DFT results

With GGA-PBEsol, we obtain for LiCrS2 (space group C2/m) (+1.6% biaxial strain in the (001) plane, other dimensions held) an average nearest-neighbor distance ⟨dNN⟩ of 2.438 angstrom, a minimum distance from S to its nearest neighbors of 2.393 angstrom and a longest S bond length in the first coordination shell of 2.601 angstrom.

With GGA-PBE, we obtain for Au3Al (space group Pm-3m) a mean density of states in a window of roughly ±0.2 eV centred on EF of 0.330 states/eV per atom, an average vF of 10.80 10⁵ m/s, an arithmetic mean of the Voigt and Reuss shear moduli of 23.57 GPa, a Young's modulus (Voigt–Reuss–Hill average) of 66.90 GPa, a C11 of 154.9 GPa and a C12 of 129.3 GPa.

With MACE-MPA-0 (machine-learned potential), we obtain for NbMoN2 (space group P-6m2) (at 10 GPa) (remark: without LO-TO splitting) a highest Γ-point phonon frequency of 580 cm-1.

Calculations on Ba₂ScNbO₆ (barium scandium niobium oxide) (space group #123) with GGA-PBEsol (remark: doubtful) yield a mh* (harmonic average over directions) of 1.617 m₀.

Experiment gives unstrained BaS (Fm-3m) a volume of 32.58 Å³/atom (diffraction). Calculations on BaS (space group P63/mmc) (+0.8% uniaxial strain along [1-100]) with PET-OMat-S (machine-learned potential) yield an average volume per atom of 34 Å^3/atom.

When unstrained CdS (F-43m) is measured, the band gap is 2.5 eV. Calculations on zinc-blende CdS (space group F-43m) (+3% uniaxial strain along [001], other dimensions held) with B3LYP yield a calculated smallest valence-to-conduction band gap at the same k-point of 2.265 eV.

With GGA-PBE, we obtain for Sr₂HfSnO₆ (strontium hafnium tin oxide) (space group #87) (remark: doubtful) a mh* (harmonic average over directions) of 2.215 m₀.

Calculations on YTaCu₂Si₄ (yttrium tantalum copper silicide) (space group #99) with PET-MAD-S 1.6 (machine-learned potential) yield an enthalpy of formation of -0.4 eV per atom.

Calculations on an ultrathin sheet of WSSe (ε_biax = -1.6% in plane) with Stillinger-Weber (force field) (remark: without LO-TO splitting) yield a highest Γ-point phonon frequency of 482 cm-1.

With r2SCAN+SOC, we obtain for Pd₅Ge₂Si₃ (space group #12) (at 6 GPa) (remark: doubtful: the average over energy may be far from the value at the Fermi level itself, and can even change the other way) a mean density of states in a window of roughly ±0.2 eV centred on EF of 0.300 states/eV per atom.

Calculations on PbGe5Si10 (space group P1) with PET-MAD-S 1.6 (machine-learned potential) yield a min. optical phonon freq. at Γ (imag. as negative) of 55.22 cm-1.

Calculations on SnSi₂O₆ (space group #21) (constrained to the GeSi₂O₆ lattice) with GGA-PBEsol yield an average nearest-neighbor distance ⟨dNN⟩ of 1.642 angstrom and an average distance from the Sn site to its 4 nearest neighbors of 1.914 angstrom.

Calculations on PbSi₂C₂Sn (space group #156) with PET-MAD-S 1.6 (machine-learned potential) yield an average volume per atom of 17 Å^3/atom.

Calculations on NbW₃Se₈ (niobium tungsten selenide) (space group #6) with LDA yield a mean density of states in a window of roughly ±0.4 eV centred on EF of 0.366 states/eV per atom.

Calculations on Cs₂PbSnBr₆ (cesium lead tin bromide) (space group #123) (ordering with P4/mmm symmetry, 33% of pairs unlike) with AM05 (remark: doubtful: it includes the strain energy of another functional's geometry) yield a ΔE relative to the Fm3̄m configuration of 0.498 meV per atom.

With rSCAN, we obtain for β-lanthanum metal an average vF of 4.074 10⁵ m/s.

Calculations on PbSi₅N₈ (space group #166) with MACE-MPA-0 (machine-learned potential) yield an average volume per atom of 10 Å^3/atom.

With PET-OMat-S (machine-learned potential), we obtain for WC-type niobium(III) nitride (under biaxial strain of -1.2% in the (101̄0) plane) an energy difference ΔE with respect to the unstrained lattice of 7.130 meV per atom and an avg. in-plane stress (+ = tension) of -8.869 GPa.

With rev-vdW-DF2, we obtain for CsCl-type LaIn (space group #221) an average volume per atom of 30 Å^3/atom.

Calculations on VWS₂Te₂ (space group #187) with GGA-PBE (remark: doubtful: it includes the strain energy of another functional's geometry) yield an enthalpy of formation of -0.5 eV per atom.

Calculations on W2TiRuO8 (space group P2/m) (+2% biaxial strain in the (001) plane) with GGA-PBE yield a mean density of states in a window of roughly ±0.4 eV centred on EF of 0.475 states/eV per atom, an energy difference ΔE with respect to the unstrained lattice of 6.417 meV per atom and an avg. in-plane stress (+ = tension) of 4.729 GPa.

With GGA-PBE, we obtain for La₂Y₂Lu₂O₉ (lanthanum yttrium lutetium oxide) (space group #156) (uniaxially strained by -1.2% along [0001]) (remark: doubtful) a mh* (harmonic average over directions) of 5.460 m₀.

Calculations on trilithium niobate (space group #62) with HSE yield a calculated E_gap of 6.8 eV.

With PBE+U, we obtain for Co₄Ta₂O₉ (cobalt tantalum oxide) (space group #165) an average volume per atom of 11 Å^3/atom.

Measurements on unstrained HgSe (F-43m) find a band gap of 0.0 eV (zero-gap material). Calculations on zincblende mercury(II) selenide (under biaxial strain of -1.2% in the (111) plane) with r2SCANh yield a calculated E_gap of 0.0 eV.

With PET-OMat-S (machine-learned potential), we obtain for intermetallic AgCuAu₂Sn₂ (space group #63) a compression modulus of 85 GPa.

Calculations on Zr2InC MAX phase (space group P63/mmc) with MACE-MPA-0 (machine-learned potential) yield an average volume per atom of 18 Å^3/atom.

With optB88-vdW, we obtain for GeBi2Sb2Te7 (space group P3m1) (-2.4% biaxial strain in the (0001) plane, other dimensions held) a conduction-band effective mass of 0.13 m₀.

Experimentally, Hf (P63/mmc) has a Poisson's ratio of 0.29 (298 K), a longitudinal speed of sound of 3671 m/s and a Debye temperature of 252 K (low-temperature value). Experimentally, Hf (hcp, P63/mmc) has a transverse speed of sound of 2000 m/s. With r²SCAN, we obtain for hafnium metal (space group #225) a C44 of 71.52 GPa, a Poisson's ratio from the Hill-averaged bulk and shear moduli of 0.298, a polycrystalline longitudinal elastic wave velocity vl of 3.581 km/s, an isotropic aggregate VS of 1.920 km/s and a Debye characteristic temperature from elastic data of 225.9 K.

With GGA-PBE, we obtain for PbHgTe₂ (lead mercury telluride) (space group #156) an enthalpy of formation of -0.2 eV per atom.

In experiments on BaTiO3 (P4mm), the highest zone-centre phonon is 520 cm⁻¹ (tetragonal perovskite, powder, 300 K, Raman spectroscopy). With GGA-PBEsol, we obtain for tetragonal barium metatitanate (space group #99) (remark: without LO-TO splitting) a highest Γ-point phonon frequency of 519 cm-1.

Calculations on Pb3Hg2Te5 (space group C2/m) (+1.2% biaxial strain in the (100) plane) with GGA-PBEsol yield an average volume per atom of 31 Å^3/atom.